formula; symmetry; case; experiment; theory; mean atomic volume [Å³ per atom]
ordered CdS0.5Se0.5; P-4m2, #115; -; -; LAK; 28.5
InGaNAs; P3m1; +1.2% uniaxial strain along [1-100]; -; PET-OMat-S (machine-learned potential); 19.5
EuSnN2; P3m1, #156; -; -; SevenNet-l3i5 (machine-learned potential); 18.4
TbNi4As2; P4_2/mnm, #136; -; -; DFT (PBE); 14.2
PtPdNi2Si4; Pm, #6; under biaxial strain of -1.2% in the (100) plane; -; PET-OMat-S (machine-learned potential); 13.5
LiW2O4; Fd-3m; at 3 GPa; -; PET-OMAD-S (machine-learned potential); 9.9
GaBP2; R3m, #160; [0001] axis strained uniaxially by -0.5%; -; MACE-MPA-0 (machine-learned potential); 15.8
gallium monoarsenide (GaAs); -; -; volume 22.59 Å³/atom (diffraction); WC; 23.3
Cu2AsCl; P3m1; +1% biaxial strain in the (0001) plane; -; MACE-MPA-0 (machine-learned potential); 17.9
Pb2Si; Imm2, #44; [100] axis strained uniaxially by -1.5%; -; DFT (PBE); 34.8
rubidium bromide (RbBr); F-43m, #216; -; RbBr (Fm-3m): volume 40.65 Å³/atom (diffraction); MACE-MPA-0 (machine-learned potential); 58.5
BaSr3F8; R-3m; -1% biaxial strain in the (0001) plane; -; PET-MAD-S 1.6+D3(BJ) (machine-learned potential); 16.7